Simulation summary

Crystal  Symmetry  Theory  Result  expt.
CoP  Pnma  optB88-vdW  magnetic moment per atom 0.00 Bohr magnetons per atom  -
FeB-type LaSi  -  PBE0  unit-cell parameter a 8.439 angstrom; lattice parameter b 4.000 angstrom; lattice parameter c 6.061 angstrom  a = 8.392, b = 3.999, c = 6.062 Å (X-ray diffraction, on the paper's own axes)
cubic AlP  -  HSE06  theoretical band-gap energy 2.30 eV  band gap 2.5 eV (sphalerite, 298 K)
CeCu2Si2  I4/mmm  OFR2  C33 201 GPa; C44 89.7 GPa; C66 66.0 GPa  -